Task: estimate the PBE result for Cd1 O2 Zn1 (Cm) (-1.5% (001) biaxial strain).
Answer: length of lattice vector a 12.45 Å, cell length b 3.392 Å, c-axis lattice parameter 8.419 Å, theoretical density 6.051 g/cm³, average distance from each atom to its closest neighbor 2.063 Å and min. O–1NN distance 1.997 Å

Task: estimate the PBE result for Nb1 O8 Ta1 V2 (C2/m).
Answer: length of lattice vector a 9.442 Å, cell length b 6.041 Å, c-axis lattice parameter 4.721 Å, theoretical density 6.214 g/cm³, average distance from each atom to its closest neighbor 2.002 Å and conventional unit-cell parameter β 90.98 °

Q: What does PBE give for corundum-type indium sulfide?
A: The length of lattice vector a is 6.652 Å, the c-axis lattice parameter is 17.85 Å, the theoretical density is 4.745 g/cm³ and the average distance from each atom to its closest neighbor is 2.588 Å.
As measured, it has a = 6.561, c = 17.57 Å (diffraction). As measured, In2S3 (β, I41/amd) has a density of 4.613 g/cm³ (single crystal).

Task: estimate the PBE result for Al2 Ru1 (Fddd).
Answer: length of lattice vector a 4.737 Å, cell length b 8.053 Å, c-axis lattice parameter 8.836 Å, theoretical density 6.110 g/cm³ and average distance from each atom to its closest neighbor 2.586 Å
Experimentally, it has a = 4.716, b = 8.011, c = 8.788 Å (powder, X-ray Rietveld refinement, on the paper's own axes) and a density of 6.206 g/cm³ (X-ray).